DFT results

With WC, we obtain for MgF2 (Pa-3) (at 8 GPa) a computed Eg (direct) of 7.447 eV. In the lab, MgF2 (P42/mnm) at ambient pressure shows a band gap of 12.0 eV. Calculations on SrMgAg5 (I-4m2) with HSE06 hybrid DFT yield a volume of 21.3 A^3/atom. With r2SCAN meta-GGA, we obtain for YVSe4 (I4_1/a) a heat of formation of -1.12 eV atom⁻¹. With PET-OMAD-S (machine-learned potential), we obtain for Ag4I3Cl (Pm-3m) (remark: doubtful: the cell and its end members may not have kept one structure) a ΔH_mix relative to AgCl (Fm-3m) and AgI (Fm-3m) of 16.15 meV atom⁻¹. With r2SCAN meta-GGA, we obtain for Mg2AsN3 (Cmc2_1) a crystallographic density Dx of 3.827 g cm⁻³, a mean nearest-neighbour (NN) spacing of 1.875 Å, a lattice parameter a of 9.929 Å, a length of lattice vector b of 5.746 Å, a cell parameter along the c axis of 5.036 Å and an average distance between As and its 4 nearest neighbours of 1.804 Å. With r2SCAN meta-GGA, we obtain for ZnAlSbTe (R3m) an electron band mass of 0.14 m0. With HSE06 hybrid DFT, we obtain for Ta2WRu (Fm-3m) an electronic density of states near the Fermi level (within about 0.2 eV) of 0.185 states/eV per atom and a mean carrier speed at the Fermi energy of 5.164 10⁵ m/s. Calculations on MoNi4 (I4/m) (+3% biaxial strain in the (001) plane) with SevenNet-0 (machine-learned potential) yield a volume of 11.8 A^3/atom. When unstrained MoNi4 (I4/m) is measured, the volume is 11.66 Å³/atom (diffraction). Calculations on CaRuSi2 (P4/mmm) with PBEsol+DMFT yield a computed electronic band gap of 0.00 eV. With TM, we obtain for Fe5Sn (Cmmm) (fixed Fe5Ge cell) an electronic density of states near the Fermi level (within about 0.2 eV) of 0.823 states/eV per atom, a degree of spin polarisation around EF of -26.63 % and a maximum local spin moment of 2.453 Bohr magnetons. Calculations on ZnCd4S2Se3 (R3m) (-1% (0001) biaxial strain) with Stillinger-Weber (force field) (remark: without LO-TO splitting) yield a top zone-centre optical mode of 414 cm⁻¹. With DFT-LDA, we obtain for KTlBr2 (P4/mmm) a ΔH_mix relative to KBr (Fm-3m) and TlBr (Fm-3m) of -7.234 meV atom⁻¹. With r2SCAN meta-GGA, we obtain for SrSi2 (R-3m) a 300 K lattice-scattering resistivity in the basal plane of 31.71 μΩ cm, a phonon-limited resistivity along the c axis at 300 K of 33.84 μΩ cm, an electron-phonon coupling strength λ of 0.221 and an electron mean free path (EMFP) at 300 K of 17.56 nm. Calculations on Sr4Au2N (I4/mmm) with HSE06 hybrid DFT yield an electronic density of states near the Fermi level (within about 0.2 eV) of 0.367 states/eV per atom. With GGA-PBEsol, we obtain for Ga2S2Se (Imm2) a volume of 22.2 A^3/atom. With GGA-PBEsol, we obtain for CuHg2GaTe4 (I-4) a bulk elastic modulus of 48 GPa. With GGA-PBEsol, we obtain for HfRhPdZn (I-4m2) a heat of formation of -0.75 eV atom⁻¹. Calculations on CsRb3Se2 (P-4m2) with HSE06 hybrid DFT yield a heat of formation of -1.16 eV atom⁻¹. With HSE06 hybrid DFT, we obtain for Ca2Mg2SiGe5 (Pm) a computed electronic band gap of 0.00 eV. With r2SCAN meta-GGA, we obtain for MgCdZnTe2Se (C2) an electron band mass of 0.14 m0. Calculations on ScSeF (C2/m) (+2.25% biaxial strain in the (001) plane, other dimensions held) with HSE06+D3 yield a mean nearest-neighbour (NN) spacing of 2.347 Å, a minimum first-shell distance around F of 2.192 Å and a longest F–X distance (X = first-shell neighbor) of 2.207 Å. With GGA-PBEsol, we obtain for Sr2PdCu (R3m) (-3% biaxial strain parallel to (11-20), zero out-of-plane strain) (remark: without LO-TO splitting) a top zone-centre optical mode of 221 cm⁻¹. With r2SCAN meta-GGA, we obtain for BaNiO3 (P6_3mc) (remark: doubtful; without LO-TO splitting) a top zone-centre optical mode of 648 cm⁻¹. Calculations on Cs4Cd2SnSi (Amm2) (fixed Cs4Zn2SnSi cell) with HSE06 hybrid DFT yield a computed Eg (direct) of 0.677 eV.